DFT results

We ran DFT (r2SCAN) on BaRu2SiP [I4mm, tetragonal] and found that its bulk resistivity at room temperature is 20.0 μΩ cm.

When Y3Ir2Zn [P4/mmm, tetragonal] (same cell size and shape as Y3Ir2Au) is calculated with DFT (r2SCAN), the bulk resistivity at room temperature is 17.9 μΩ cm.

We ran DFT-PBEsol on YPt2Al [P63/mmc, hexagonal] and found that its bulk resistivity at room temperature is 17.3 μΩ cm.

We ran DFT (r2SCAN) on ZrVMo [Imma, orthorhombic] and found that its bulk resistivity at room temperature is 38.4 μΩ cm.

We ran DFT (r2SCAN) on Hf2V2W3 [R-3m, rhombohedral] and found that its bulk resistivity at room temperature is 38.4 μΩ cm.

We ran DFT (r2SCAN) on Hf3N2 [R3m, rhombohedral] and found that its bulk resistivity at room temperature is 80.7 μΩ cm.

We ran DFT-PBEsol on BaAgAl6 [P4/mmm, tetragonal] and found that its bulk resistivity at room temperature is 18.1 μΩ cm.

When Ti3Mo3PdAl [R3, rhombohedral] is calculated with DFT (r2SCAN) (remark: doubtful), the bulk resistivity at room temperature is 201.7 μΩ cm.

We ran DFT-PBEsol on Pt2Cu [C2/c, monoclinic] and found that its bulk resistivity at room temperature is 21.2 μΩ cm.

When TiCu2Al3 [Pm] is calculated with DFT-PBEsol, the bulk resistivity at room temperature is 14.8 μΩ cm.

When TaMo3 [Cmcm, orthorhombic] is calculated with DFT (r2SCAN), the bulk resistivity at room temperature is 4.8 μΩ cm.

We ran DFT (r2SCAN) on YZn2GaAl [Imm2, orthorhombic] and found that its bulk resistivity at room temperature is 12.6 μΩ cm.

When CaCu2Zn3 [P6/mmm] is calculated with DFT-PBEsol, the bulk resistivity at room temperature is 8.9 μΩ cm.

We ran DFT-PBEsol on HfNiAg [I4mm, tetragonal] and found that its bulk resistivity at room temperature is 13.4 μΩ cm.

When ScAuGe [P63mc, hexagonal] (+1% [11-20] uniaxial strain, lateral dimensions fixed) is calculated with DFT-PBEsol (remark: doubtful), the bulk resistivity at room temperature is 55.8 μΩ cm. In experiments on unstrained ScAuGe (P63mc), the resistivity is 60 μΩ cm (polycrystal, 300 K).

We ran DFT (r2SCAN) on L10 AgPd ((1+1) SL) and found that its bulk resistivity at room temperature is 2.1 μΩ cm.

We ran DFT-PBEsol on Ti5Re3 [P4/mmm] and found that its bulk resistivity at room temperature is 44.1 μΩ cm.

When Mg3AgGa2Al3 [P-62m, hexagonal] is calculated with DFT-PBEsol, the bulk resistivity at room temperature is 10.1 μΩ cm.

When Sr2CaAg [P4mm, tetragonal] is calculated with DFT (r2SCAN), the bulk resistivity at room temperature is 18.5 μΩ cm.

We ran DFT (r2SCAN) on LaNi2P2 [I4/mmm, tetragonal] (+2% biaxial strain parallel to (001)) and found that its bulk resistivity at room temperature is 40.9 μΩ cm. Experiment gives unstrained LaNi2P2 (I4/mmm) a resistivity of 152 μΩ cm (polycrystal, 300 K, four-probe ac).

We ran DFT-PBEsol on VMo5Ge2 [P-4m2, tetragonal] (same cell size and shape as TiMo5Ge2) and found that its bulk resistivity at room temperature is 22.1 μΩ cm.

When MgZrZnSn [Pmmm] is calculated with DFT-PBEsol, the bulk resistivity at room temperature is 11.0 μΩ cm.

We ran DFT-PBEsol on cubic lutetium dihydride and found that its bulk resistivity at room temperature is 11.5 μΩ cm. Experiment gives LuH2 (Fm-3m) a resistivity of 9.3 μΩ cm (cubic fluorite, 295 K, four-probe resistivity).

When RuNiAl2 [Fm-3m] is calculated with DFT-PBEsol, the bulk resistivity at room temperature is 7.1 μΩ cm.

When SrMgPt2Ga4 [Amm2] is calculated with DFT (r2SCAN), the bulk resistivity at room temperature is 26.8 μΩ cm.

When VNb5N6 [P-62m, hexagonal] is calculated with DFT (r2SCAN), the bulk resistivity at room temperature is 23.5 μΩ cm.

When Ti3NbRu4 [Pmmm] is calculated with DFT (r2SCAN), the bulk resistivity at room temperature is 13.7 μΩ cm.

We ran DFT-PBEsol on Y2NiCuC [P4/mmm] and found that its bulk resistivity at room temperature is 23.5 μΩ cm.

We ran DFT-PBEsol on TiV3C2P2 [P3m1, trigonal] and found that its bulk resistivity at room temperature is 23.2 μΩ cm.

We ran DFT-PBEsol on YZn2Ga [Amm2, orthorhombic] and found that its bulk resistivity at room temperature is 29.4 μΩ cm.

When RuRh [Pmma] is calculated with DFT-PBEsol, the bulk resistivity at room temperature is 9.7 μΩ cm.

We ran DFT-PBEsol on HfNbCN [I41md, tetragonal] and found that its bulk resistivity at room temperature is 27.1 μΩ cm.